DFT results

Task: estimate the DFT (r2SCAN) result for RbAlAsH (P3m1).
Answer: cell length a 4.103 Å, c lattice constant 6.304 Å, crystallographic density Dx 3.404 g/cc and average distance from each atom to its closest neighbor 2.118 Å

Task: estimate the hybrid DFT (HSE06) result for AgCsO2 (C2/c).
Answer: cell length a 7.211 Å, cell length b 9.972 Å, c lattice constant 5.833 Å, crystallographic density Dx 4.541 g/cc, average distance from each atom to its closest neighbor 2.243 Å and lattice parameter β (conventional cell) 108.0 °

Task: estimate the hybrid DFT (HSE06) result for cinnabar HgTe (biaxially strained by -1% in the (11-20) plane).
Answer: cell length a 4.678 Å, c lattice constant 10.22 Å, crystallographic density Dx 8.364 g/cc, average distance from each atom to its closest neighbor 2.700 Å, d_min(Hg–first shell) 2.700 Å and largest Hg–ligand distance in the first coordination shell 2.701 Å
Experiment gives unstrained HgTe (cubic, F-43m) a density of 8.09 g/cm³.

Task: estimate the DFT (r2SCAN) result for CoHfGe2 (P4/nmm) (biaxially strained by +1.5% in the (110) plane).
Answer: cell length a 3.787 Å, c lattice constant 8.906 Å, crystallographic density Dx 9.953 g/cc, average distance from each atom to its closest neighbor 2.532 Å, d_min(Ge–first shell) 2.348 Å and largest Ge–ligand distance in the first coordination shell 2.901 Å

Task: estimate the DFT (r2SCAN) result for Al2YGe2 (P-3m1).
Answer: cell length a 4.235 Å, c lattice constant 6.660 Å, crystallographic density Dx 4.626 g/cc and average distance from each atom to its closest neighbor 2.622 Å
Experiment gives it a = 4.205, c = 6.699 Å (diffraction).

Task: estimate the DFT (r2SCAN) result for GaAs (Cmc21).
Answer: cell length a 3.994 Å, cell length b 6.917 Å, c lattice constant 6.588 Å, crystallographic density Dx 5.279 g/cc, average distance from each atom to its closest neighbor 2.451 Å and mean nearest-neighbour (NN) distance of arsenic for a coordination number of 4 2.454 Å
Experimentally, GaAs (cubic, F-43m) has a density of 5.31 g/cm³ (298 K).

Task: estimate the r²SCAN+D3(BJ) result for ordered In0.5Ga0.5S (P3m1).
Answer: cell length a 3.716 Å, c lattice constant 15.97 Å, crystallographic density Dx 4.325 g/cc and average distance from each atom to its closest neighbor 2.428 Å

Q: What does DFT (r2SCAN) give for In2AlGaP3As (Cm) (-1% biaxial strain in the (010) plane)?
A: The cell length a is 8.021 Å, the cell length b is 8.128 Å, the c lattice constant is 5.701 Å, the crystallographic density Dx is 4.416 g/cc, the average distance from each atom to its closest neighbor is 2.427 Å and the d_min(Al–first shell) is 2.378 Å.

Task: estimate the DFT (r2SCAN) result for LiCd2AlSe4 (I-4) (at 8 GPa).
Answer: cell length a 5.662 Å, c lattice constant 11.25 Å, crystallographic density Dx 5.293 g/cc, average distance from each atom to its closest neighbor 2.391 Å, d_min(Se–first shell) 2.330 Å and largest Se–ligand distance in the first coordination shell 2.573 Å

Task: estimate the hybrid DFT (HSE06) result for Ga2Au2GeO6 (C2/m) (at p = 9 GPa).
Answer: cell length a 5.009 Å, cell length b 8.710 Å, c lattice constant 6.221 Å, crystallographic density Dx 8.849 g/cc, average distance from each atom to its closest neighbor 1.916 Å and mean distance between the gold site and the 2 closest atoms 2.028 Å

Task: estimate the hybrid DFT (HSE06) result for KNaCu2Se2 (P-3m1).
Answer: cell length a 7.221 Å, cell length b 4.170 Å, c lattice constant 8.924 Å, crystallographic density Dx 4.290 g/cc, average distance from each atom to its closest neighbor 2.694 Å and mean nearest-neighbour (NN) distance of sodium for a coordination number of 12 3.137 Å

Q: What does DFT (r2SCAN) give for Ba4B2O6BrCl (P3m1)?
A: The cell length a is 5.511 Å, the c lattice constant is 10.92 Å, the crystallographic density Dx is 4.520 g/cc and the average distance from each atom to its closest neighbor is 2.038 Å.

Task: estimate the DFT (PBEsol) result for Mn5Si (Cmmm) (at p = 2 GPa).
Answer: cell length a 3.865 Å, cell length b 8.432 Å, c lattice constant 3.869 Å, crystallographic density Dx 7.974 g/cc, average distance from each atom to its closest neighbor 2.383 Å and d_min(Mn–first shell) 2.375 Å

Q: What does r²SCAN+D3(BJ) give for Bi2Te3-type In2Te3 (+1.2% axial strain in the [0001] direction)?
A: The cell length a is 4.257 Å, the c lattice constant is 29.76 Å, the crystallographic density Dx is 6.531 g/cc, the average distance from each atom to its closest neighbor is 2.929 Å, the d_min(In–first shell) is 2.875 Å and the largest In–ligand distance in the first coordination shell is 3.148 Å.
Experimentally, In2Te3 (tetradymite type, R-3m) has a = 4.27, c = 29.65 Å (high-pressure phase). Experimentally, unstrained In2Te3 (cubic, F-43m) has a density of 5.75 g/cm³ (298 K).

Q: What does DFT (PBEsol) give for HgCdBeS3 (P3m1)?
A: The cell length a is 3.874 Å, the c lattice constant is 9.770 Å, the crystallographic density Dx is 5.469 g/cc and the average distance from each atom to its closest neighbor is 2.300 Å.

Task: estimate the rev-vdW-DF2 result for TiPtS2Se2 (Cm).
Answer: cell length a 12.67 Å, cell length b 3.542 Å, c lattice constant 5.878 Å, crystallographic density Dx 6.377 g/cc, average distance from each atom to its closest neighbor 2.416 Å and lattice parameter β (conventional cell) 113.4 °